Computed values

rev-vdW-DF2 run on WCrO6 (space group P21/m, #11), +2% equibiaxial strain in (001) finished: electron effective mass m* = 1.39 m₀
DFT-LDA run on SiSbBr (space group P3m1, #156) finished: DOS near EF (about ±0.2 eV) = 0.349 states/eV per atom, mean Fermi speed = 4.915 10⁵ m/s
MACE-MPA-0 (machine-learned potential) run on Cd4SSeTe2 (space group R3m, #160) finished: elastic constant C44 = 10.92 GPa, ν_VRH = 0.348, longitudinal wave velocity of the polycrystalline aggregate = 3.260 km s⁻¹, transverse sound velocity vt of the polycrystalline aggregate = 1.575 km s⁻¹, θD from elastic constants = 165.2 K
DFT (PBE) run on WTi4C5 (space group R-3m, #166), +2.4% uniaxial strain parallel to [0001] finished: strain averaged over the two transverse directions = -0.502 %
DFT (PBEsol) run on quartz (silica) (space group P3221, #154), +3.6% equibiaxial strain in (0001) finished: energy relative to the unstrained structure = 6.047 meV per atom, mean in-plane stress σ∥ (positive = tensile) = 2.360 GPa
PBE+D4 run on Ga3N2P (space group Amm2) finished: V/N = 14 Å³/atom
DFT (PBE) run on TaWB2 (space group R-3m, #166) finished: crystallographic density Dx = 13.80 g/cm³, average nearest-neighbor distance = 2.254 Å, a-axis lattice constant = 3.200 Å, cell parameter along the c axis = 15.73 Å, avg. NN distance at the B site (6 neighbors) = 2.265 Å
DFT (PBE) run on ZrTaSiN (space group R3m, #160) finished: DOS near EF (about ±0.2 eV) = 0.405 states/eV per atom, mean Fermi speed = 4.247 10⁵ m/s
DFT (PBEsol) run on MgCdZnS3 (space group P3m1, #156) finished: V/N = 18 Å³/atom
PBE+D3(BJ) run on ZrSnS2Se2 (space group P3m1, #156), -1% uniaxial strain parallel to [1-100] finished: strain averaged over the two transverse directions = 0.230 %
PBEsol+D3 run on InAl3P2As2 (space group Pmm2, #25), +1.6% uniaxial strain parallel to [100] finished: directional harmonic mean hole mass ⟨1/mh*⟩⁻¹ = 0.240 m₀
PET-OMat-S+D3(BJ) (machine-learned potential) run on Na4TeO5 (space group P-1), -3.6% biaxial strain in the (100) plane finished: V/N = 11 Å³/atom [expt.: unstrained Na4TeO5 (P-1): volume = 11.88 Å³/atom (diffraction)]
DFT (PBE) run on TiBiFe2O6 (space group R3, #146), [11-20]–[0001] shear strain: +3.38% (remark: not the ground state) finished: magnetic moment = 0.9 μB per atom
DFT-LDA run on CrI2 (chromium(II) iodide) (space group P21, #4), ε = -3% along [100], all other strain components zero finished: magnetic moment = 0.0 μB per atom
DFT (PBE) run on ScSbSeTe2, sheet finished: mean in-plane stiffness (2D Young's modulus) = 59.98 N/m
MACE-MPA-0 (machine-learned potential) run on YMn2Ge2C (space group P4/mmm, #123) (remark: without LO-TO splitting) finished: highest-frequency Γ mode without LO–TO splitting = 490 cm^-1